We ran HSE06 on Mn2FeMoO6 (space group No. 146) (remark: doubtful) and found that its largest single-site spin moment (m_max) is 4.248 μB. As measured, it has an ordered moment of 3.8 μB (for Mn, 10 K, powder neutron diffraction).